Calculated properties

1. Ge3Si2 (space group #141): DFT-HSE06 computed electronic band gap 1.03 eV; vs experimental value: Si0.4Ge0.6 (alloy, amorphous): optical gap 1.53 eV (film, hydrogenated (about 10 at.% H), E04 gap (absorption 10^4 cm-1), photothermal deflection spectroscopy)
2. Ir2Co5 intermetallic (space group #12), (0 0 1) facet, film 5.6 angstroms in thickness: mTASK computed electronic band gap 0.00 eV
3. PbAl2TiO6 (lead aluminum titanium oxide) (space group #15), (0 0 1) facet, film 8.3 angstroms in thickness: HSEsol+SOC computed electronic band gap 3.54 eV
4. Cd3SeTe2 (space group Cc): HISS computed electronic band gap 1.75 eV
5. SrH4N2 (space group #141), (0 0 1) facet, film 13.6 angstroms in thickness: DFT-HSE06 computed electronic band gap 3.38 eV
6. Y4RuCu2Zn (space group R-3m), (11-20) surface, 9.7 Å film: DFT-HSE06 computed electronic band gap 0.00 eV
7. Zr2Ti3Ge4 (space group P21/c), (010) surface, 3.4 Å film: DFT-PBEsol computed electronic band gap 0.00 eV
8. SrPt2ZnGe (space group I-4m2), (100) surface, 4.3 Å film: DFT-r2SCAN computed electronic band gap 0.00 eV
9. SrVO3 (strontium vanadium oxide) (space group #11), (0 1 0) facet, film 7.9 angstroms in thickness: DFT-HSE06 computed electronic band gap 3.04 eV
10. Pb4SSeTe2 (space group #8): DFT-HSE06 computed electronic band gap 0.91 eV
11. ZrSnS4 (zirconium tin sulfide) (space group #4): DFT-r2SCAN computed electronic band gap 1.07 eV
12. K2NiO2 (potassium nickel oxide), (110) surface slab, approx. thickness 11 Å, Co instead of the outermost Ni: DFT-r2SCAN computed electronic band gap 1.35 eV
13. GaAl4P2Sb3 (space group #8), (0 1 0) facet, film 8.3 angstroms in thickness: DFT-PBEsol computed electronic band gap 0.80 eV
14. Be2Zn3SSe4 (space group #8): WC computed electronic band gap 1.99 eV
15. zinc(II) oxide (space group #62), (0 0 1) facet, film 13.0 angstroms in thickness: HSEsol computed electronic band gap 2.44 eV; vs experimental value: bulk ZnO (wurtzite, P63mc): band gap 3.37 eV (bulk)
16. Hg2Zn3SeTe4 (space group R3m), (11-20) surface, 4.4 Å film: DFT-HSE06 computed electronic band gap 2.53 eV
17. RbCdInCl6 (space group P312): DFT-r2SCAN computed electronic band gap 4.26 eV
18. Al11InP2Sb10 (space group #38): DFT-PBEsol computed electronic band gap 0.70 eV
19. Pt2S3Se (space group #12), free-standing 2D crystal, 2-layer-thick film: OFR2 computed electronic band gap 1.16 eV
20. β-platinum(IV) oxide (space group #58), (0 0 1) facet, film 6.3 angstroms in thickness: TASK computed electronic band gap 0.00 eV; vs experimental value: PtO2 (P-3m1): band gap 1.8 eV (nanostructure, quoted from Jin et al.)
21. Pd6Au5Al intermetallic (space group #71), (0 0 1) facet, film 6.2 angstroms in thickness: DFT-HSE06 computed electronic band gap 0.00 eV
22. CuIn2AsSe2 (space group #119), (1 0 0) facet, film 8.4 angstroms in thickness: DFT-HSE06 computed electronic band gap 0.81 eV
23. YAu4Sn intermetallic (space group #123): DFT-HSE06 computed electronic band gap 0.00 eV
24. Na2CdBr2Cl2 (space group Cmmm): DD-r²SCANH computed electronic band gap 6.04 eV